| Compound | Space group | Case | Method | Volume [Å³/atom] | experiment |
|---|---|---|---|---|---|
| Sc2Bi3Sb3S12 | R3 | - | DFT (LDA) | 24.8 | - |
| stannite Cu2ZnGeS4 | I-42m | - | DFT-r2SCAN | 18.5 | - |
| NbFeCoSi | F-43m | - | DFT-r2SCAN | 12.4 | - |
| Ba4Ge3O10 | I4/mmm | +1.5% uniaxial strain along [110] | LC-ωPBE | 13.0 | - |
| NbNi6Ge | P-6m2 | - | SevenNet-l3i5 (machine-learned potential) | 11.9 | - |
| PNO | Cc | - | DFT-r2SCAN | 12.5 | - |
| RuPt | Pm-3m | - | DFT-PBEsol | 14.5 | - |
| TiCoGe | P-62m | +2.4% biaxial strain in the (0001) plane | DFT-PBEsol | 13.5 | - |
| HfPd2 | Fmmm | - | TM | 16.5 | - |
| In3Ga3SSe5 | Cm | +1% biaxial strain in the (001) plane | SevenNet-0+D3(BJ) (machine-learned potential) | 27.2 | - |
| HfTa2V3C6 | P4mm | - | DFT-r2SCAN | 10.4 | - |
| Li3NbS4 | P-43m | - | DFT-PBEsol | 27.2 | - |
| VCu7 | Fm-3m | - | r2SCAN+rVV10 | 11.9 | - |
| Ti2ZnIn | P4/mmm | - | DFT-PBEsol | 16.6 | - |
| Mg2BeSe3 | Cc | - | HSEsol+SOC | 22.4 | - |
| TiRuNi2 | P4/mmm | - | DFT (LDA) | 11.8 | - |
| InPd2Cu | Fm-3m | - | DFT-HSE06 | 15.4 | - |
| Nb3Ru | Immm | - | r2SCAN+SOC | 16.8 | - |
| WP | P6_3/mmc | started as wurtzite | r2SCAN-L | 17.9 | WP (Pnma): volume = 14.39 Å³/atom (diffraction) |
| Al2STe2 | Imm2 | - | DFT-r2SCAN | 29.6 | - |
| InAgAs2 | P2/m | - | PET-OMat-S (machine-learned potential) | 23.7 | - |
| MgB2SeS3 | Cm | - | DFT-r2SCAN | 18.2 | - |
| In3N2P | P3m1 | - | HISS | 18.0 | - |
| Nb2Al | I4/mcm | - | DFT-PBEsol | 17.0 | - |